Calculated properties

Compound; Space group; Case; Functional; Remark; Result; measured
(2 1 3) Cu3VO4 surface; I-42m, tetragonal; -; r²SCAN+rVV10; perhaps lowered by a distortion; surface energy γ 0.72 J/m^2; -
Ca2ZrS4; Cmmm; -; r2SCAN; -; "volumetric mass density 2.84 g/cc; E_hull (compound itself excluded from the hull) -4 meV atom⁻¹"; -
bcc Fe; -; -; r2SCAN; -; formation energy per atom 0.00 eV/atom; -
AsTeI; P6_3mc, hexagonal; -; vdW-DF3-opt2; -; net magnetic moment μ 0.00 Bohr magnetons per atom; -
(2-1-11) MgAu8 surface; P-31m, trigonal; -; r2SCAN; -; surface energy γ 0.87 J/m^2; -
Li2BaCaH6; P4/mmm, tetragonal; -; r2SCAN; -; "volumetric mass density 2.95 g/cc; atomisation energy per atom 2.70 eV/atom"; -
Sr2BiF; P2_1/c, monoclinic; -; r2SCAN; -; "volumetric mass density 5.35 g/cc; E_hull (compound itself excluded from the hull) 17 meV atom⁻¹; atomisation energy per atom 3.98 eV/atom"; -
cubic AlN crystal with 10^16 magnesium atoms per cubic centimeter, grown at 1100 °C and anion share 0.8 in a hydrogen ambient of 10^−1 bar and subsequently heat-treated at 800 °C; -; -; our DFT code (r²SCAN); hydrogen from H2 or its compound with the anion, whichever gives it the lower chemical potential; "Fermi level at room temperature 0.302 eV; supersaturation of the dopant -0.949 eV"; -
LaGdAc2O6; Pm, monoclinic; -; r2SCAN; -; net magnetic moment μ 0.00 Bohr magnetons per atom; -
Pd2ZrAl; P6_3/mmc, hexagonal; -; r2SCAN; -; formation energy per atom -0.83 eV/atom; -
PbPtCl6; R-3; -; HSE06; -; computed smallest direct gap 2.82 eV; -
ZnIn2Te2O10; P-421m; -; HSE06+D3; -; computed E_gap 1.85 eV; -
NiSi3P; P-3m1, trigonal; -; r2SCAN; -; net magnetic moment μ 0.00 Bohr magnetons per atom; -
Ni2Si; I4/mmm; (112) surface, no spin; PBE; -; surface energy γ 1.64 J/m^2; -
AcPt3S4; Pm-3n, cubic; -; r²SCAN+rVV10; -; "volumetric mass density 10.02 g/cc; E_hull (compound itself excluded from the hull) 70 meV atom⁻¹; atomisation energy per atom 5.37 eV/atom; DOS(E_F) 0.44 per eV per atom"; -
TlBi(PO4)2; Pm, monoclinic; -; r²SCAN+rVV10; -; net magnetic moment μ 0.00 Bohr magnetons per atom; -
Y2O2Te; I4/mmm; -; HSE06; -; net magnetic moment μ 0.00 Bohr magnetons per atom; -
SrN2; I4/mmm, tetragonal; -; BEEF-vdW; -; atomic volume 15.7 Å³/atom; -
AcGaGe; P6/mmm; -; r2SCAN; -; "volumetric mass density 7.91 g/cc; atomisation energy per atom 4.16 eV/atom; DOS(E_F) 0.234 per eV per atom"; -
ScAlO3; R3c, rhombohedral; -; r2SCAN; -; atomic volume 9.8 Å³/atom; ScAlO3 (Pnma): volume 9.30 Å³/atom (diffraction)
(0 0 1) CsSrNi4As4 surface; P4/mmm, tetragonal; NSP calculation; PBE; -; surface energy γ 0.25 J/m^2; -
(0 1 0) TlInO2Br2 surface; P2/c, monoclinic; -; band alignment in G0W0 (on r²SCAN's bands); -; "E_vac − E_VBM at the G0W0 level 8.31 eV; E_vac − E_CBM (G0W0, most stable face) 5.69 eV"; -
Rb2Cd2O3; P21/c; (100) surface; r²SCAN+rVV10; -; surface energy γ 0.63 J/m^2; -
NbVIn2C; R3m; -; r2SCAN; -; atomic volume 16.6 Å³/atom; -
Nb3NiSi3; C2/m, monoclinic; -; r2SCAN; -; "volumetric mass density 6.74 g/cc; E_hull (compound itself excluded from the hull) 38 meV atom⁻¹; atomisation energy per atom 6.12 eV/atom; DOS(E_F) 0.24 per eV per atom"; -
L21 ScPt2In; -; -; r2SCAN; -; "volumetric mass density 13.01 g/cc; E_hull (compound itself excluded from the hull) 12 meV atom⁻¹; atomisation energy per atom 5.46 eV/atom; DOS(E_F) 0.43 per eV per atom"; -
Li2TiF6; P-31m; -; r²SCAN+rVV10; -; "volumetric mass density 3.28 g/cc; E_hull (compound itself excluded from the hull) -62 meV atom⁻¹; atomisation energy per atom 5.04 eV/atom"; -
GaP incorporating 25% GaAs and 10^18.9 beryllium atoms per cm³, grown at 800 °C with anion share 0.4 under a hydrogen pressure of 10^−1 bar and subsequently heat-treated at 475 °C; -; -; VASP (PBEsol with hybrid band edges); in holes, at the solubility limit; doping limit in cm⁻³ (log10) 19.21; -
Ta2Os; I4/mmm; -; r2SCAN; -; net magnetic moment μ 0.00 Bohr magnetons per atom; -
(1 0 0) defect chalcopyrite ZnGa2Se4 surface; I-4, tetragonal; -; r²SCAN+rVV10; -; "semilocal ionization energy 6.65 eV; χ (semilocal DFT) 4.60 eV"; -
Zr5Te4; I4/m; (110) surface; r²SCAN+rVV10; -; work function 3.62 eV; -
CaAuSb; P6_3/mmc, hexagonal; -; PBE; -; formation energy per atom -0.81 eV/atom; -